Calculated properties

Within MACE-MPA-0 (machine-learned potential), NbTi3B4 in Pm is found to have an average volume per atom of 11 Å³ per atom.
Within PBE+U, Al2Fe2V2O9 in P2 is found to have an average volume per atom of 13 Å³ per atom.
Within r2SCAN+D3(BJ), Mo3NbS8 in Pmm2 (under biaxial strain of +1.2% in the (010) plane) is found to have an average volume per atom of 19 Å³ per atom.
In4Ga2As3Sb3 in Amm2 (at 3 GPa) was studied in r2SCAN, where its average volume per atom equals 24 Å³ per atom.
In experiments on SrSe (Fm-3m), the volume is 30.23 Å³/atom (diffraction). Within PET-MAD-S 1.6+D3(BJ) (machine-learned potential), NaCl-type SrSe is found to have an average volume per atom of 30 Å³ per atom.
In experiments on BaSO4 (Pnma), the volume is 14.44 Å³/atom (diffraction). BaSO4 in Cmcm was studied in LDA, where its average volume per atom equals 16 Å³ per atom.
Nb5Pt3Si8 in Pm was studied in PET-OMAD-S (machine-learned potential), where its average volume per atom equals 15 Å³ per atom.
Within PBEsol, Ti2ScKO6 in I-42m (P = 6 GPa) is found to have an average volume per atom of 11 Å³ per atom.
Cd2SSe in Cm was studied in r2SCAN, where its average volume per atom equals 27 Å³ per atom.
Co2AlO4 in Fd-3m was studied in PET-OMat-S (machine-learned potential), where its average volume per atom equals 10 Å³ per atom.
NiTiGe2 in Pmn21 was studied in PBE, where its average volume per atom equals 15 Å³ per atom.
As measured, InP (F-43m) has a volume of 25.41 Å³/atom (diffraction). Within PBEsol, wurtzite InP in P63mc is found to have an average volume per atom of 25 Å³ per atom.